Calculated properties

compound; space group; case; method; remark; mean atomic volume [Å³ per atom]; lab value
KMnC3N3; Fm-3m; -; PBEsol; -; 15; KMnC3N3 (P21/c): volume 16.45 Å³/atom (293 K, diffraction)
W; Fm-3m; -; PBEsol; -; 16; W (Im-3m): volume 15.85 Å³/atom (diffraction)
Ta4IrAg3Al4; Amm2; at 10 GPa; PET-MAD-S 1.6 (machine-learned potential); -; 15; -
Si2C3; Imma; -; GFN1-xTB (tight binding); -; 11; -
CaFeIrGe2; I-4m2; -; SevenNet-l3i5 (machine-learned potential); -; 18; -
Be4CdTe5; P3m1; -; r2SCAN; -; 25; -
CoPt4; I4/mmm; magnetic moments reversed on every other (001) plane; PBEsol; -; 14; -
La4SnSiGe4; P4/m; -; PET-OMat-S (machine-learned potential); -; 26; -
Y6IrO12; R-3; +3% uniaxial strain along [0001]; MACE-MPA-0 (machine-learned potential); -; 14; -
ScWMo4; C2/m; under uniaxial strain of -2% in the [001] direction; PET-MAD-S 1.6 (machine-learned potential); -; 16; -
PF3; Ama2; -; rev-vdW-DF2; doubtful: two programs disagree under rev-vdW-DF2; 17; -
Mn2Fe4CoNi5; Pmm2; under uniaxial strain of -0.5% in the [010] direction; PET-OMat-S (machine-learned potential); -; 11; -
Hf2Ni4ZnGa; P-3m1; under uniaxial strain of -0.8% in the [1-100] direction; r2SCAN; -; 14; -
Sn2SiGe2; R3m; -; SevenNet-0 (machine-learned potential); -; 28; -
coesite (SiO2); -; ε_biax = -1.6% in the (010) plane; r2SCAN; -; 11; unstrained SiO2 (C2/c): volume 11.45 Å³/atom (diffraction)
Pb4SO3; P-43m; -; r2SCAN; -; 25; -
VIrGe; P-42m; -; PBEsol; -; 16; -
InGaAl4N2P4; Cm; -; HSE06; -; 17; -
Li2SrAsP; I4mm; -; SCAN; -; 20; -
H-type La2Si2O7; -; under uniaxial strain of -0.75% in the [010] direction; r2SCAN; -; 13; unstrained La2Si2O7 (P-1): volume 13.17 Å³/atom (diffraction)
PbCdSn2Se4; Imma; -; r2SCAN; -; 27; -
MnFe2Ni8; C2/m; -; PET-OMat-S (machine-learned potential); -; 11; -
Co5PdNi2; R3m; -; MACE-MPA-0 (machine-learned potential); -; 12; -
LuCl3; P63/m; -; r2SCAN; -; 26; -
Hf2V2SiGe; Cmcm; -; MACE-MPA-0 (machine-learned potential); -; 16; -
LaY3Ge2Mo2O16; C2; -; PBEsol; -; 12; -
LuHgPb; P63/mmc; -; PBEsol; doubtful: the cell's symmetry or starting geometry may have kept it from a lower structure; 25; -
Bi2Se3; P21/m; -; PBEsol; -; 30; Bi2Se3 (R-3m): volume 28.38 Å³/atom (diffraction)
InAl2N3; Amm2; -; PBEsol; -; 12; -
Mg2CdZn2Se5; I-4m2; -; HSE06; -; 25; -
C4H20B4Cl2N2O6; P-1; under an applied pressure of 1 GPa; HSE06+D3; -; 9; -
Hf4Ru3Zn; P4/mmm; -; HSE06; -; 17; -